Calculated properties

We ran GGA-PBE on Ba2CuO2Cl (R-3m) (+1% biaxial strain in the (0001) plane) and found that its computed smallest direct gap is 2.301 eV.

We ran HSE on cubic perovskite monostrontium ruthenate (at 7.5 GPa) and found that its largest spin moment on one atom is 1.112 μB. Experimentally, SrRuO3 (Pnma) at ambient pressure has an ordered moment of 1.4 μB (for Ru, neutron powder diffraction).

When BaSe (P63/mmc) (at 0.5 GPa, started as P63/mmc) is calculated with HSEsol, the computed band gap is 2.39 eV. In the lab, BaSe (Fm-3m) at ambient pressure shows a band gap of 3.7 eV.

We ran r²SCAN on H2Mg2SiO5 (Imm2) (+2% biaxial strain in the (001) plane, other dimensions held) (remark: doubtful) and found that its hole mass (harmonic mean over directions) is 6.291 m_e.

We ran GGA-PBEsol on common salt (-1% uniaxial strain along [001]) and found that its lowest optical phonon at the zone centre (negative if imaginary) is 167.8 cm⁻¹.

We ran LAK on NbTaN2 (Amm2) (+1% uniaxial strain along [100]) and found that its density of states within about 0.4 eV of the Fermi level is 0.140 states/eV per atom.

When Pd2GeSi (P21/m) (+2.25% uniaxial strain along [010], other dimensions held) is calculated with GGA-PBE, the density of states within about 0.2 eV of the Fermi level is 0.284 states/eV per atom.

We ran r²SCAN on PtLi2O2 (Immm) and found that its shear modulus (Hill average) is 47.82 GPa, its Young's modulus (Hill average) is 124.2 GPa, its Poisson's ratio (Hill average) is 0.298, its longitudinal speed of sound in a polycrystal is 4.659 km/s and its transverse speed of sound in a polycrystal is 2.498 km/s.

We ran GGA-PBE on zinc-blende cadmium(II) selenide (F-43m) (+1.5% uniaxial strain along [001]) and found that its lowest optical phonon at the zone centre (negative if imaginary) is 154.7 cm⁻¹.

We ran GGA-PBEsol on a sheet of Bi4Sb2S9 and found that its electron affinity is 5.29 eV.

We ran LDA on TiS2 (P-3m1) (+2% biaxial strain in the (0001) plane) and found that its mean Fermi velocity is 3.078 10⁵ m/s, its energy relative to the unstrained cell is 8.056 meV/atom and its mean in-plane stress, positive in tension is 3.654 GPa.

We ran GGA-PBE on rock-salt columbium carbide (Fm-3m) (+2.25% biaxial strain in the (001) plane) and found that its density of states within about 0.2 eV of the Fermi level is 0.389 states/eV per atom, its mean Fermi velocity is 7.735 10⁵ m/s, its energy relative to the unstrained cell is 23.21 meV/atom and its mean in-plane stress, positive in tension is 14.85 GPa.

We ran GGA-PBE on bcc elemental barium and found that its density is 3.594 g/cm³. In experiments on it, the density is 3.66 g/cm³.

When PdTiSi2 (Pmmm) is calculated with revPBE, the density of states within about 0.2 eV of the Fermi level is 0.471 states/eV per atom and the mean Fermi velocity is 4.544 10⁵ m/s.

We ran r²SCAN on Sn2Ag (P6/mmm) (at 2 GPa) and found that its volume is 23.4 Å³ per atom.

We ran r²SCAN on VSeTe (R3m) (remark: doubtful: it includes the strain energy of another functional's geometry) and found that its formation energy is -0.58 eV per atom.

When beta-MgCl2 (P-3m1) is calculated with GGA-PBE, the computed smallest direct gap is 5.573 eV. Experiment gives MgCl2 (R-3m) a band gap of 9.2 eV.

We ran HSE06@PBE on In2NBr (R3m) and found that its computed band gap is 1.35 eV.

When KO3Br (R3m) (-2% biaxial strain in the (0001) plane) is calculated with HSE06@PBE, the computed smallest direct gap is 5.223 eV.

When Pb2SSe (P4/nmm) is calculated with LDA, the computed smallest direct gap is 0.234 eV. When PbS0.5Se0.5 (alloy, Fm-3m) is measured, the band gap is 0.33 eV (300 K).

We ran rVV10 on SnO (Pmn21) (-2.4% biaxial strain in the (010) plane) and found that its lattice constant a is 3.328 Å, its lattice constant b is 5.958 Å, its lattice constant c is 3.832 Å, its density is 5.888 g/cm³, its mean distance to the nearest neighbour is 2.176 Å and its shortest distance from O to its first shell of neighbours is 2.176 Å. When unstrained SnO (P4/nmm) is measured, the density is 6.53 g/cm³ (specific gravity).

When Mg2GeSiO6 (R3) is calculated with GGA-PBEsol, the formation energy is -2.56 eV per atom.

When Ga2Ca (R-3m) is calculated with GGA-PBEsol, the density is 4.110 g/cm³, the mean distance to the nearest neighbour is 2.696 Å, the lattice constant a is 4.262 Å, the lattice constant c is 27.66 Å and the mean distance from the Ga site to its 3 nearest neighbours is 2.544 Å.

When TaNb3O8 (Cmmm) (-1% uniaxial strain along [001]) is calculated with GGA-PBE, the computed band gap is 0.00 eV.

When GaBi (P4/mmm) (on the lattice of GaSb) is calculated with SCAN, the computed band gap is 0.00 eV.

When Zn2SrGe2 (I4/mmm) (-1% biaxial strain in the (001) plane) is calculated with r²SCAN, the strain normal to the (001) plane is 0.812 %.

When 1T-platinum(IV) selenide is calculated with r2SCAN+rVV10 (remark: doubtful: it relaxed to a cell whose proportions differ from the given one's by over 8%), the density of states within about 0.2 eV of the Fermi level is 0.108 states/eV per atom.

When Ga2Co6Mn3Si (P-3m1) is calculated with MACE-MPA-0 (machine-learned potential), the volume is 11.6 Å³ per atom.

We ran LDA on WHf (Pm-3m) and found that its computed band gap is 0.00 eV.

When Bi2Mg2Ba (P-3m1) is calculated with LDA (remark: without LO-TO splitting), the highest zone-center phonon frequency is 229 cm⁻¹.

When CoNd2O4 (Fmmm) is calculated with GGA-PBEsol (remark: not the ground state), the density of states within about 0.4 eV of the Fermi level is 1.763 states/eV per atom and the largest spin moment on one atom is 2.931 μB.

When Ga3AlP3Sb (Pmm2) is calculated with GFN1-xTB (tight binding), the bulk modulus is 68 GPa.